At the PET-OMAD-S (machine-learned potential) level, B20 PtAl in P2₁3 (at 2.5 gigapascals) shows a bulk modulus of 196 GPa. According to PBEsol, GaAlP2 in P-4m2 has a lowest optical phonon at the zone centre (negative if imaginary) of 89.95 cm⁻¹, a mean lattice thermal conductivity at 300 K of 39.65 W/(m K), a lattice thermal conductivity across the c axis at 300 K of 44.51 W/(m K), a lattice thermal conductivity along the c axis at 300 K of 29.93 W/(m K) and a mean lattice thermal conductivity at 300 K with a single isotope of each element of 40.71 W/(m K). Experiment gives unstrained LiF (NaCl structure, Fm-3m) a band gap of 13.6 eV. According to PBEsol, LiF (-1% (111) biaxial strain) has a theoretical smallest direct gap of 9.203 eV. According to LDA, hexagonal Li₃P (+2% (11-20) biaxial strain) has a hole mass (harmonic mean over directions) of 0.581 m_e. In experiments on SiC (F-43m), the volume is 10.35 Å³/atom (diffraction). At the PBEsol level, 3C-SiC shows a volume of 10.3 Å³/atom. According to PBEsol, ScAl₂N₃ in P3m1 (uniaxially strained by +2% along [0001]) has a volume of 11.8 Å³/atom. At the LDA level, rock-salt ScP in Fm-3m shows a bulk modulus of 110 GPa. Measurements on unstrained CdSe (P63mc) find a band gap of 1.74 eV (300 K). At the PBEsol level, wurtzite CdSe (-3% biaxial strain in (0001), no Poisson relaxation) shows a theoretical band gap of 0.55 eV.